First-principles data

Formula	Symmetry	System	Functional	Remark	Result	measured
SnAs	R3m	2D form, 3 layers	HSEsol+SOC	-	calculated Eg (direct) 0.801 eV	-
TaCuZn2	P4mm	(110) surface, 7.9 Å film	DFT-r2SCAN	-	calculated band-gap energy 0.0 eV	-
MnS2	R-3m	2D form, 2 layers	vdW-DF2	-	vacuum work function 6.2 eV	-
Nb6VPt(100) surface	I4/mmm	9.1 Å film	r2SCAN+SOC	-	electronic DOS in a window of about ±0.2 eV centered on the Fermi energy 0.962 states/eV per atom	-
Pt5Se7Te3	Cm	sheet, 2 layers	r2SCAN+D3(BJ)	doubtful	CBM depth below vacuum 5.1 eV	-
LaPdCuZn	R3m	neutral Cu-on-Pd antisite defect, 32-atom cell, from the pure elements	N12	doubtful: it includes the strain energy of another functional's geometry	formation enthalpy 1.1 eV	-
Ni3AuZn2	P4/mmm	(110) surface, 7.9 Å film	DFT-PBEsol	-	surface energy 1.7 J m⁻²	-
AcOBr(100) surface	P4/nmm	4.3 Å film	r2SCAN+D3(BJ)-ATM	-	calculated band-gap energy 4.7 eV	-
Zr6PtPd	Pm-3	-	DFT-r2SCAN	-	cell parameter a 5.458 Å	-
Mg2AgO6I	R3	neutral Mg self-interstitial, 40-atom cell, from the pure elements	DFT-r2SCAN	-	formation enthalpy -2.8 eV	-
wurtzite InAs	P63mc	In-site Ga, 1 in 18	r2SCAN+rVV10	-	calculated maximum bandgap in the neighbourhood of the Fermi energy 0.205 eV; calculated E_LUMO − E_HOMO 0.205 eV	InAs (wurtzite, P63mc): band gap = 0.44 eV (nanostructure, 300 K, polarized photocurrent spectroscopy)
Ca6Zn5Sn	Immm	-	DFT-r2SCAN	-	ΔEf -0.3 eV per atom	-